First-principles data

formula & symmetry & case & functional & remark & result & experiment \\
\hline
LaSb & Fm-3m & on the lattice of YSb & DFT-PBEsol & - & average DOS within approximately ±0.2 eV of the Fermi level 0.195 states/eV per atom; average Fermi velocity 4.913 10⁵ m/s & - \\
MnFe2Co & Pmmm, no. 47 & under uniaxial strain of -1.5% in the [100] direction & MACE-MPA-0 (machine-learned potential) & - & volume per atom 11.6 A^3/atom & - \\
B1 ScSb & - & - & LAK & - & volume per atom 26.4 A^3/atom & volume 25.14 Å³/atom (diffraction) \\
matlockite-type BaFBr & P4/nmm, no. 129 & - & PET-OMAD-S (machine-learned potential) & - & volume per atom 24.6 A^3/atom & volume 25.20 Å³/atom (diffraction) \\
Ti2GaAl & Cmmm, no. 65 & +1.5% equibiaxial strain in (100) & DFT-PBE & - & average DOS within approximately ±0.2 eV of the Fermi level 0.837 states/eV per atom; average Fermi velocity 3.238 10⁵ m/s; strain energy 4.806 meV per atom; ⟨σ∥⟩ (tension positive) 3.128 GPa & - \\
CdHgTe2 & R3m, no. 160 & - & DFT-PBE & - & formation energy per atom -0.31 eV atom⁻¹ & - \\
MgSnO3 & R32, no. 155 & - & DFT-PBEsol & - & Hill-averaged shear modulus GH 79.75 GPa; Young's modulus (Voigt–Reuss–Hill average) 204.7 GPa; elastic constant C11 273.4 GPa; elastic constant C12 116.6 GPa; elastic constant C13 94.48 GPa & - \\
La2LuAlO6 & R-3, no. 148 & - & SevenNet-l3i5 (machine-learned potential) & - & softest optical mode frequency at q = 0 (negative if unstable) 65.67 cm^-1 & - \\
Sc3NiC4 & Immm, no. 71 & - & PW91 & doubtful: it includes the strain energy of another functional's geometry & formation energy per atom -0.53 eV atom⁻¹ & - \\
Ta3NbO10 & Pm, no. 6 & applied [100]–[010] shear of +1.5% & DFT-PBE & - & average nearest-neighbour interatomic distance 1.901 Å; min. O–1NN distance 1.798 Å; distance from oxygen to the furthest atom in its first coordination sphere 2.239 Å & - \\
KBiTi2O6 & Fm-3m, no. 225 & at 2 GPa & DFT-PBE & - & volume per atom 11.9 A^3/atom & - \\
In4TeSe2S & Cm, no. 8 & - & DFT-PBE & - & a-axis length 11.69 Å; b 6.904 Å; lattice parameter c 8.240 Å; ρ_calc 5.450 g/cm³; average nearest-neighbour interatomic distance 2.785 Å; lattice angle β of the conventional cell 134.6 degrees & - \\